Benchmark for orthorhombic Zr7Ni10 (Cmce)

### Volume
| source | value | notes |
|---|---|---|
| r2SCAN | 15.09 Å³/atom | calculated |
| expt. | 15.42 Å³/atom | 293 K, diffraction |

### Formation energy
| source | value | notes |
|---|---|---|
| r2SCAN | -0.432 eV/atom | calculated |
| expt. | -886.9 kJ/mol, or -0.5407 eV/atom | formation enthalpy, experimental value quoted from Henaff et al. |